DFT results

Task: estimate the SevenNet-l3i5 (machine-learned potential) result for the neutral point defect Vac_N in C₃Hf₂NZr₂ (space group #166) (pure-element reservoirs, 32-atom supercell).
Answer: formation energy E_f 3.2 eV

Task: estimate the rev-vdW-DF2 result for Cl₃F₁₂I (space group #8).
Answer: density ρ 3.108 g/cm³, nearest-neighbor distance averaged over all atoms 1.788 angstrom, cell length a 14.40 angstrom, b 5.294 angstrom, unit-cell edge length c 7.383 angstrom and angle between the a and c axes of the conventional cell 118.9 °

Task: estimate the DFT (PBE) result for the (11-20) surface of CuPt-ordered Ga2AsSb (space group R3m) (6.4 Å film).
Answer: surface energy 0.5 J m-2

Task: estimate the DFT (r2SCAN) result for a (100) slab of Cd₂MgS₃ (space group #31) (film 8.2 angstroms in thickness).
Answer: nearest-neighbor distance averaged over all atoms 2.441 angstrom, slab thickness between the outermost nuclei 6.636 angstrom and closest atom–atom distance 2.365 angstrom

Task: estimate the MACE-MPA-0 (machine-learned potential) result for a (010) slab of AgMo (space group #11) (film 8.2 angstroms in thickness).
Answer: surface energy 1.6 J m-2

Q: What does PET-MAD-S 1.6 (machine-learned potential) give for ordered In₀.₇₅Ga₀.₂₅As₀.₅Sb₀.₅ (space group #25)?
A: The elastic Debye temperature θD is 224.1 K.

Q: What does DFT (r2SCAN) give for the (010) surface of SnSi5 (space group Imm2) (11.9 Å film, hydrogen-capped)?
A: The surface formation energy with respect to the bulk and H₂ molecules is 0.147 J m-2.

Q: What does DFT (PBE) give for a neutral Se interstitial in Cd3SSeTe (space group P3m1) (24-atom cell)?
A: The computed largest gap near EF is 0.237 eV and the computed gap between the highest occupied and lowest unoccupied levels is 0.237 eV.

Q: What does DFT (LDA) give for a (10-10) slab of wurtzite CdTe (film 11.9 angstroms in thickness) (remark: doubtful: it includes the strain energy of another functional's geometry)?
A: The surface energy is 0.3 J m-2.

Q: What does DFT (PBEsol) give for ordered Sn₀.₁₂₅Si₀.₈₇₅ (space group #35)?
A: The cell length a is 3.927 angstrom, the b is 9.507 angstrom, the unit-cell edge length c is 9.779 angstrom, the density ρ is 2.868 g/cm³, the nearest-neighbor distance averaged over all atoms is 2.383 angstrom and the minimum interatomic distance excluding H atoms is 2.348 angstrom.

Task: estimate the DFT (PBEsol) result for Ag₂B₆Lu (space group #65).
Answer: cell volume per atom 10 A^3/atom

Q: What does HSE06@PBE give for the (100) surface of Na5Cl3Br2 (space group C2/m) (9.1 Å film)?
A: The computed band gap is 5.5 eV.

Q: What does DFT (PBEsol) give for the (100) surface of LaCoSi (space group P4/nmm) (4.0 Å film)?
A: The nearest-neighbor distance averaged over all atoms is 2.274 angstrom, the slab thickness between the outermost nuclei is 2.117 angstrom and the closest atom–atom distance is 2.226 angstrom.

Q: What does DFT (PBEsol) give for L12 CdPt₃?
A: The D(E) averaged from about 0.4 eV below to about 0.4 eV above EF is 0.799 states/eV per atom.

Task: estimate the optB88-vdW result for CHf₂Si (space group #26).
Answer: D(E) averaged from about 0.4 eV below to about 0.4 eV above EF 0.276 states/eV per atom

Task: estimate the DFT (PBEsol) result for a (100) slab of CoFe (space group #65) (film 5.6 angstroms in thickness).
Answer: net magnetization 2.3 μB per atom

Task: estimate the DFT (PBE) result for AgCrSe₂ (space group #160).
Answer: computed band gap 0.3 eV
When AgCrSe2 (R3m) is measured, the band gap is 0.5 eV (ordered layered phase, single crystal, optical conductivity from reflectivity).

Task: estimate the DFT (PBE) result for a (001) slab of AuGa (space group #62) (film 6.3 angstroms in thickness) (remark: doubtful: it includes the strain energy of another functional's geometry).
Answer: surface energy 0.8 J m-2

Task: estimate the DFT (PBEsol) result for a (001) slab of rutile-type Br₂Ca (film 8.8 angstroms in thickness).
Answer: conduction band minimum below the vacuum level 1.7 eV

Task: estimate the DFT (PBEsol) result for CHf₃N₂ (space group #71).
Answer: D(E) averaged from about 0.4 eV below to about 0.4 eV above EF 0.248 states/eV per atom, frequency of the highest optical mode at Γ in the computed cell 621.6 cm^-1, direction-averaged ωp 7.334 eV, product of resistivity and electron mean free path, averaged over directions 8.999 10⁻¹⁶ Ω m² and enthalpy of mixing ΔH_mix from the Fm-3m end members HfN and HfC -53.87 meV per atom

Task: estimate the rSCAN result for the neutral point defect Vac_Te in a sheet of SeTeW (36 atoms per supercell) (remark: doubtful).
Answer: conduction band minimum below the vacuum level 4.4 eV

Q: What does DFT (PBE) give for a (110) slab of B2 TiZn (space group #221) (film 8.8 angstroms in thickness)?
A: The surface energy is 1.8 J m-2.

Q: What does DFT (r2SCAN) give for δ-HfN?
A: The D(E) averaged from about 0.4 eV below to about 0.4 eV above EF is 0.284 states/eV per atom.

Q: What does optB88-vdW give for ordered Ta₀.₂Nb₀.₈N (space group #187)?
A: The D(E) averaged from about 0.4 eV below to about 0.4 eV above EF is 0.149 states/eV per atom.